DFT results

* CuMnP2O7 (space group C2): r2SCAN+U (remark: elastically unstable) second-order elastic constant C46 -26.9 GPa
* C14H10F2N2 (space group P21/c, #14): r2SCAN+rVV10 second-order elastic constant C11 17.2 GPa, second-order elastic constant C12 5.0 GPa, second-order elastic constant C13 8.6 GPa, second-order elastic constant C22 45.5 GPa, second-order elastic constant C23 11.9 GPa, second-order elastic constant C33 17.1 GPa
* Ba2VO4 (space group I4/mmm, #139): r2SCAN+U second-order elastic constant C11 186 GPa, second-order elastic constant C12 67.2 GPa, second-order elastic constant C13 59.9 GPa, second-order elastic constant C33 165 GPa, second-order elastic constant C44 34.5 GPa, second-order elastic constant C66 82.8 GPa
* Sr2CaPd4Ge3 (space group P-4m2, #115): r2SCAN second-order elastic constant C11 112 GPa, second-order elastic constant C12 51.7 GPa, second-order elastic constant C13 64.9 GPa, second-order elastic constant C33 108 GPa, second-order elastic constant C44 25.9 GPa, second-order elastic constant C66 28.9 GPa
* MnPd2Ag (space group P4/mmm, #123): r2SCAN second-order elastic constant C11 191 GPa, second-order elastic constant C12 91.0 GPa, second-order elastic constant C13 131 GPa, second-order elastic constant C33 178 GPa, second-order elastic constant C44 88.2 GPa, second-order elastic constant C66 55.2 GPa
* UNi2P2 (space group I4/mmm, #139): r2SCAN second-order elastic constant C11 269 GPa, second-order elastic constant C12 65.8 GPa, second-order elastic constant C13 113 GPa, second-order elastic constant C33 134 GPa, second-order elastic constant C44 64.1 GPa, second-order elastic constant C66 67.7 GPa
* ScZr2Zn5 (space group I4/mmm, #139): r2SCAN second-order elastic constant C11 170 GPa, second-order elastic constant C12 47.1 GPa, second-order elastic constant C13 85.0 GPa, second-order elastic constant C33 130 GPa, second-order elastic constant C44 72.1 GPa, second-order elastic constant C66 18.6 GPa
* ZnSc6S5 (space group C2/m, #12): r2SCAN second-order elastic constant C46 21.5 GPa
* PtAu4Zn5 (space group P4/mmm, #123): r2SCAN (remark: elastically unstable) second-order elastic constant C11 143 GPa, second-order elastic constant C12 148 GPa, second-order elastic constant C13 143 GPa, second-order elastic constant C33 144 GPa, second-order elastic constant C44 55.5 GPa, second-order elastic constant C66 53.2 GPa
* BaRu2O8 (space group C2/m): r2SCAN second-order elastic constant C44 8.7 GPa, second-order elastic constant C55 16.7 GPa, second-order elastic constant C66 4.7 GPa, second-order elastic constant C15 -5.2 GPa, second-order elastic constant C25 1.4 GPa, second-order elastic constant C35 7.4 GPa
* Bi6ZnO7(PO4)2 (space group C2, #5): r2SCAN second-order elastic constant C44 19.9 GPa, second-order elastic constant C55 37.0 GPa, second-order elastic constant C66 16.3 GPa, second-order elastic constant C15 -0.3 GPa, second-order elastic constant C25 -0.1 GPa, second-order elastic constant C35 -4.0 GPa
* ErAu3 (space group Pmmn): r2SCAN second-order elastic constant C44 47.7 GPa, second-order elastic constant C55 21.3 GPa, second-order elastic constant C66 30.5 GPa
* SrSc2S4 (space group Cmcm, #63): r2SCAN second-order elastic constant C44 36.4 GPa, second-order elastic constant C55 41.4 GPa, second-order elastic constant C66 54.9 GPa
* SrCaPd2 (space group Amm2, #38): r2SCAN second-order elastic constant C44 21.5 GPa, second-order elastic constant C55 28.5 GPa, second-order elastic constant C66 26.9 GPa
* GeVO(PO4) (space group P-1, #2): r2SCAN+U second-order elastic constant C24 15.8 GPa, second-order elastic constant C25 1.8 GPa, second-order elastic constant C26 -13.8 GPa, second-order elastic constant C34 22.0 GPa, second-order elastic constant C35 1.4 GPa, second-order elastic constant C36 9.3 GPa
* AgV3O8 (space group P21/m, #11): r2SCAN second-order elastic constant C11 48.4 GPa, second-order elastic constant C12 26.2 GPa, second-order elastic constant C13 42.9 GPa, second-order elastic constant C22 206 GPa, second-order elastic constant C23 74.8 GPa, second-order elastic constant C33 147 GPa
* Y2NiAs (space group Amm2, #38): r2SCAN second-order elastic constant C44 50.5 GPa, second-order elastic constant C55 59.5 GPa, second-order elastic constant C66 70.1 GPa
* C13H10BrNO (space group P-1, #2): r2SCAN+rVV10 second-order elastic constant C45 -1.1 GPa, second-order elastic constant C46 -0.4 GPa, second-order elastic constant C56 0.8 GPa
* CaCuSiO4·H2O (space group P21/c, #14): r2SCAN second-order elastic constant C46 -0.9 GPa
* Zr5MoN6 (space group C2/m, #12): r2SCAN second-order elastic constant C11 458 GPa, second-order elastic constant C12 170 GPa, second-order elastic constant C13 194 GPa, second-order elastic constant C22 432 GPa, second-order elastic constant C23 198 GPa, second-order elastic constant C33 419 GPa
* Ca3Ga2Sn2 (space group Immm, #71): r2SCAN second-order elastic constant C11 113 GPa, second-order elastic constant C12 17.2 GPa, second-order elastic constant C13 26.8 GPa, second-order elastic constant C22 76.1 GPa, second-order elastic constant C23 19.2 GPa, second-order elastic constant C33 102 GPa
* Pt3Sn2Ge2 (space group C2/m): r2SCAN second-order elastic constant C46 25.1 GPa
* Sr3Mg2Ag7 (space group R-3m, #166): r2SCAN second-order elastic constant C11 71.0 GPa, second-order elastic constant C12 41.7 GPa, second-order elastic constant C13 37.6 GPa, second-order elastic constant C33 85.9 GPa, second-order elastic constant C44 17.0 GPa, second-order elastic constant C14 3.7 GPa
* NdMgNi4H4 (space group Pmn21, #31): r2SCAN second-order elastic constant C11 204 GPa, second-order elastic constant C12 73.8 GPa, second-order elastic constant C13 83.5 GPa, second-order elastic constant C22 178 GPa, second-order elastic constant C23 99.4 GPa, second-order elastic constant C33 175 GPa
* Ru3GaGe2 (space group P4/mmm, #123): r2SCAN second-order elastic constant C11 422 GPa, second-order elastic constant C12 138 GPa, second-order elastic constant C13 137 GPa, second-order elastic constant C33 415 GPa, second-order elastic constant C44 51.4 GPa, second-order elastic constant C66 57.8 GPa
* MnGaMoO6 (space group P42nm): r2SCAN+U second-order elastic constant C11 305 GPa, second-order elastic constant C12 194 GPa, second-order elastic constant C13 165 GPa, second-order elastic constant C33 473 GPa, second-order elastic constant C44 131 GPa, second-order elastic constant C66 215 GPa
* Cu2AgZn8 (space group C2/m): r2SCAN second-order elastic constant C11 166 GPa, second-order elastic constant C12 99.0 GPa, second-order elastic constant C13 60.4 GPa, second-order elastic constant C22 132 GPa, second-order elastic constant C23 99.9 GPa, second-order elastic constant C33 176 GPa
* rutile MnF2 (space group P42/mnm): r2SCAN+U second-order elastic constant C11 106 GPa, second-order elastic constant C12 86.5 GPa, second-order elastic constant C13 76.2 GPa, second-order elastic constant C33 168 GPa, second-order elastic constant C44 29.3 GPa, second-order elastic constant C66 72.4 GPa [measured: C11 100.2 GPa (rutile, single crystal, resonance frequency), C12 79.5 GPa (rutile, single crystal, 300 K, ultrasonic velocity), C13 71 GPa (rutile, single crystal, resonance frequency), C33 165.3 GPa (295 K, average of earlier room-temperature measurements), C44 32.01 GPa (single crystal, 200 K, ultrasonic velocity), C66 69.4 GPa (rutile, single crystal, resonance frequency)]
* Sc2WRu3 (space group P-3m1): r2SCAN second-order elastic constant C11 344 GPa, second-order elastic constant C12 141 GPa, second-order elastic constant C13 149 GPa, second-order elastic constant C33 317 GPa, second-order elastic constant C44 119 GPa, second-order elastic constant C14 -23.2 GPa
* Pd6BiTe (space group P4/mmm, #123): r2SCAN second-order elastic constant C11 166 GPa, second-order elastic constant C12 133 GPa, second-order elastic constant C13 124 GPa, second-order elastic constant C33 168 GPa, second-order elastic constant C44 18.0 GPa, second-order elastic constant C66 33.1 GPa
* Ba8IrAg2Au (space group P2/m): r2SCAN second-order elastic constant C46 2.4 GPa
* Ba3Zn4Ge4 (space group Immm, #71): r2SCAN second-order elastic constant C11 116 GPa, second-order elastic constant C12 25.3 GPa, second-order elastic constant C13 30.5 GPa, second-order elastic constant C22 74.1 GPa, second-order elastic constant C23 31.0 GPa, second-order elastic constant C33 99.2 GPa